First-principles data

Task: estimate the DFT (r2SCAN) result for monoclinic NiPt7Al4 in Pm.
Answer: formation energy per atom -0.87 eV atom⁻¹

Task: estimate the r²SCAN+rVV10 result for a substitutional fluorine impurity at the carbon site (F_C) in rocksalt HfC (12.5% F doping).
Answer: density of electronic states g(E) within roughly 0.4 eV on either side of the Fermi level 0.215 states/eV per atom

Q: What does DFT (r2SCAN) give for Mg substituting for Ag in AgCu5Zn4 in P4/mmm (1 in 4)?
A: The density of electronic states g(E) within roughly 0.4 eV on either side of the Fermi level is 0.239 states/eV per atom.

Task: estimate the DFT (r2SCAN) result for orthorhombic SnHgMg2S3Te in Imm2.
Answer: crystallographic density D_x 5.203 g/cm^3, avg. NN distance r_NN 2.648 Å, a 5.385 Å, unit-cell edge length b 5.429 Å, c lattice constant 25.84 Å and average distance from Hg to its 4 nearest neighbors 2.815 Å

Task: estimate the mBEEF result for a substitutional titanium impurity at the zirconium site (Ti_Zr) in tetragonal Zr2Pd9Zn in P4/mmm (substitution level 1/4) (remark: doubtful: it includes the strain energy of another functional's geometry).
Answer: ΔE_sub 0.79 eV

Q: What does BEEF-vdW give for a neutral Ti vacancy (next to 1 Sn and 11 Ti) in Ti8Sn in I4/mmm (27-atom cell, Sn-rich) (remark: doubtful: it includes the strain energy of another functional's geometry)?
A: The formation energy E_f is 2.29 eV.

Task: estimate the hybrid DFT (HSE06) result for a substitutional copper impurity at the germanium site (Cu_Ge) in chalcopyrite MgGeAs2 (substitution level 1/10).
Answer: calculated largest spacing between adjacent energy levels near the Fermi level 1.281 eV and calculated gap between the highest occupied and lowest unoccupied levels 0.000 eV

Q: What does DFT (PBEsol) give for the (11-20) face of hexagonal La2PdAgGe2 in P-6m2 (t_film = 8.8 Å)?
A: The density of electronic states g(E) within roughly 0.2 eV on either side of the Fermi level is 0.814 states/eV per atom.

Task: estimate the AM05 result for Te substituting for Mg in geikielite (MgTiO3) in R-3 (1 in 8) (remark: doubtful: it includes the strain energy of another functional's geometry).
Answer: ΔE_sub 7.78 eV

Task: estimate the hybrid DFT (HSE06) result for famatinite-type Cu3AsSe4.
Answer: density of electronic states g(E) within roughly 0.4 eV on either side of the Fermi level 0.116 states/eV per atom

Q: What does optB88-vdW give for PtNi2Si3 in R3m?
A: The density of electronic states g(E) within roughly 0.4 eV on either side of the Fermi level is 0.412 states/eV per atom.

Task: estimate the DFT (PBEsol) result for Ta substituting for Zr (8-fold site) in Zr4MnRh3 in P4/mmm (1 in 16).
Answer: ΔE_sub 1.05 eV

Q: What does hybrid DFT (HSE06) give for the (010) face of monoclinic LiAuS2 in C2/m (t_film = 12.4 Å)?
A: The surface energy per unit area is 0.82 J/m2.

Q: What does hybrid DFT (HSE06) give for cubic ordered CoAl0.75Ga1.25 in P-43m?
A: The density of electronic states g(E) within roughly 0.4 eV on either side of the Fermi level is 0.448 states/eV per atom.

Q: What does HSE06+D3 give for monoclinic NbSe2Br2 in C2/m?
A: The cell volume per atom is 26.1 A^3/atom.
In the lab, it shows a volume of 25.58 Å³/atom (293 K, diffraction).

Task: estimate the rSCAN result for a sheet of ordered InSe0.25S0.75 (remark: doubtful: it includes the strain energy of another functional's geometry).
Answer: alloy formation energy referenced to the corresponding InSe and InS sheets 2.588 meV/atom

Task: estimate the DFT (r2SCAN) result for a substitutional iron impurity at the copper site (Fe_Cu) in tetragonal RuCo2Cu in P4/mmm (substitution level 1/8) (remark: doubtful: it includes the strain energy of another functional's geometry).
Answer: ΔE_sub 0.58 eV

Q: What does hybrid DFT (HSE06) give for monoclinic CaMg3O12 in C2?
A: The cell volume per atom is 10.1 A^3/atom.

Q: What does MACE-MPA-0 (machine-learned potential) give for monoclinic CaMgAuAl in C2/m?
A: The bulk modulus is 52 GPa.

Task: estimate the DFT (LDA) result for a substitutional arsenic impurity at the tellurium site (As_Te) in monoclinic NbTeBr3 in P2/c (substitution level 1/8).
Answer: total spin moment m_s of the cell 0.966 μ_B and largest local spin magnetic moment μ_spin 0.321 μ_B

Q: What does SOGGA give for a neutral Ge vacancy (site 4 of 4) in Y4Ge7 in P21 (44-atom cell, Y-rich) (remark: doubtful: it includes the strain energy of another functional's geometry)?
A: The formation energy E_f is -0.56 eV.

Q: What does hybrid DFT (HSE06) give for the (110) surface of CaPtPdIn in F-43m (7.1 Å film) (remark: doubtful: it includes the strain energy of another functional's geometry)?
A: The surface energy per unit area is 0.72 J/m2.

Task: estimate the DFT (PBEsol) result for monoclinic La2W3O12 in C2/c.
Answer: median photon energy of the optical transitions 7.699 eV

Q: What does hybrid DFT (HSE06) give for a substitutional lanthanum impurity at the strontium site (La_Sr) in hexagonal SrPd3Au2 in P6/mmm (substitution level 1/6)?
A: The density of electronic states g(E) within roughly 0.4 eV on either side of the Fermi level is 0.307 states/eV per atom.